DFT results

| crystal | symmetry | system | experimental value | theory | average volume per atom [Å^3/atom] |
|---|---|---|---|---|---|
| TiSiC2 | P6_3mc, no. 186 | (0001) biaxial strain, ε = -3% | - | DFT-PBE | 11.4 |
| RbKS3 | Cmc21 | +1.5% uniaxial strain along [001] | - | DFT (LDA) | 25.9 |
| 10H-ZnS | P6_3mc, no. 186 | (0001) biaxial strain, ε = +1.6% | unstrained ZnS (10-layer polytype, P63mc): volume = 19.76 Å³/atom (diffraction) | Stillinger-Weber (force field) | 20.0 |
| cubic perovskite LaAlO3 | - | -4.5% [111] uniaxial strain | unstrained LaAlO3 (Pm-3m): volume = 11.08 Å³/atom (diffraction) | TPSS | 10.6 |
| TaW3Ag | Cm, no. 8 | - | - | SevenNet-l3i5 (machine-learned potential) | 16.8 |
| PtPdNi2Si2 | P3m1, no. 156 | - | - | PET-OMat-S (machine-learned potential) | 13.4 |
| LaSi2 | P6/mmm, no. 191 | - | - | DFT-PBEsol | 21.0 |
| Ti3Nb | Imm2, no. 44 | - | - | PET-OMAD-S (machine-learned potential) | 16.9 |
| Ga3NO3 | P63/m | - | - | GFN1-xTB (tight binding) | 14.1 |
| TiAlC2 | P4/mmm, no. 123 | - | - | DFT-PBEsol | 9.8 |
| BiSbSeTe2 | Cm | -2.4% uniaxial strain along [100] | - | PET-MAD-S 1.6+D3(BJ) (machine-learned potential) | 31.6 |
| Ge2ZrTiO8 | P2, no. 3 | (001) biaxial strain, ε = -1.5% | - | MACE-MPA-0+D3(BJ) (machine-learned potential) | 11.7 |
| AgCuSnSe3 | Cm | +0.75% uniaxial strain along [100] | - | DFT-PBEsol | 24.9 |
| Li4MoCrO8 | Amm2 | -2.4% uniaxial strain along [010] | - | DFT-PBEsol | 11.0 |
| Hg2CdTe3 | C2 | - | - | PET-MAD-S 1.6 (machine-learned potential) | 33.2 |
| LiCu5 | P6/mmm, no. 191 | - | - | SCAN | 13.1 |
| MgZn4S5 | R3m, no. 160 | (0001) biaxial strain, ε = -1.5% | - | DFT (r2SCAN) | 19.8 |
| GaAlAs2 | Pmc2_1, no. 26 | - | - | MACE-MPA-0 (machine-learned potential) | 23.6 |
| TiHfCN | P4/mmm, no. 123 | (001) biaxial strain, ε = -2% | - | PET-MAD-S 1.6 (machine-learned potential) | 10.6 |
| K2SnBrClI4 | I4mm, no. 107 | - | - | DFT-PBEsol | 37.5 |
| Ga4SeS3 | P3m1, no. 156 | pressure: 4 GPa | - | PET-OMat-S+D3(BJ) (machine-learned potential) | 20.3 |
| tetragonal perovskite SrTaNO2 | - | - | - | MACE-MPA-0 (machine-learned potential) | 13.4 |
| Pb2HfTiO6 | R3m | - | - | SevenNet-0 (machine-learned potential) | 13.7 |
| VAl | P-6m2, no. 187 | (0001) biaxial strain, ε = +1.5% | - | revPBE | 15.2 |
| InAg2BiSb2 | R3m, no. 160 | - | - | PET-OMat-S (machine-learned potential) | 27.5 |
| ZrSiO | P4/nmm, no. 129 | - | - | DFT-PBE | 13.4 |
| Hf2Ti3VN6 | Cm | +1.5% uniaxial strain along [001] | - | PET-OMAD-S (machine-learned potential) | 10.0 |
| Fe2CoNi | P4/mmm | - | - | PET-OMat-S (machine-learned potential) | 11.4 |
| V2STe2 | P-6m2, no. 187 | NSP calculation | - | WC | 21.2 |
| Ti2Nb3N5 | R-3m | -0.5% biaxial strain in the (11-20) plane | - | MACE-MPA-0 (machine-learned potential) | 10.3 |
| potarite (PdHg) | P4/mmm, no. 123 | - | volume = 16.91 Å³/atom (diffraction) | DFT (r2SCAN) | 17.7 |
| BaCa2Ti3O9 | Cmmm, no. 65 | - | - | rigid-ion Morse (force field) | 11.9 |